formula & space group & system & observed & functional & remark & result \\
\hline
LaVO3 & Pnma & spins alternating (001) planes & LaVO3 (distorted perovskite, Pnma): ordered moment 1.3 μB (for V, neutron scattering) & DFT-PBE & - & average DOS within approximately ±0.4 eV of the Fermi level 0.469 states/eV per atom; maximum spin magnetic moment on a single atom 1.590 Bohr magnetons; ΔE with respect to the FM-initialized state -23.79 meV per V atom \\
CoCu4O5 & P3m1 & - & - & DFT-PBEsol & - & average DOS within approximately ±0.4 eV of the Fermi level 0.972 states/eV per atom; spin polarization near the Fermi level -10.76 %; maximum spin magnetic moment on a single atom 2.333 Bohr magnetons \\
WNbAl$_{10}$ & P312 & ε_[0001] = -3%, uniaxial & - & rev-vdW-DF2 & doubtful & average DOS within approximately ±0.4 eV of the Fermi level 0.299 states/eV per atom \\
Li$_8$CoSe$_6$ & P6$_3$cm & - & - & DFT-PBE & not the ground state & average DOS within approximately ±0.4 eV of the Fermi level 0.432 states/eV per atom; spin polarization near the Fermi level -0.10 % \\
TaNbC$_2$ & C2/m & R-3m ordering & - & DFT-PBE & - & average DOS within approximately ±0.4 eV of the Fermi level 0.335 states/eV per atom; energy relative to the Cm ordering 0.126 meV per atom \\
Co2Ni3Si10 & I4/mmm & -4.5% biaxial strain in the (001) plane & - & optB88-vdW & - & average DOS within approximately ±0.4 eV of the Fermi level 0.226 states/eV per atom \\
W$_3$MoS$_2$Te$_6$ & Pm & at a pressure of 4 GPa & - & DFT (LDA) & - & average DOS within approximately ±0.4 eV of the Fermi level 0.329 states/eV per atom \\
Y4Al4Ge3Si & Amm2 & - & - & DFT-PBEsol & - & average DOS within approximately ±0.4 eV of the Fermi level 0.304 states/eV per atom \\
NbMnB$_4$ & Pmmm & - & - & DFT (LDA) & - & average DOS within approximately ±0.4 eV of the Fermi level 0.410 states/eV per atom; maximum spin magnetic moment on a single atom 1.796 Bohr magnetons \\
CoPtAl$_2$ & P2/m & +0.75% shear deformation between [100] and [010] & - & DFT-PBE & - & average DOS within approximately ±0.4 eV of the Fermi level 0.426 states/eV per atom \\
Hf3Ti2MoN6 & Pm & - & - & WC & - & average DOS within approximately ±0.4 eV of the Fermi level 0.370 states/eV per atom \\
ZrVSe4 & Pc & - & - & DFT-PBE & - & average DOS within approximately ±0.4 eV of the Fermi level 0.360 states/eV per atom; spin polarization near the Fermi level 72.05 %; maximum spin magnetic moment on a single atom 1.282 Bohr magnetons \\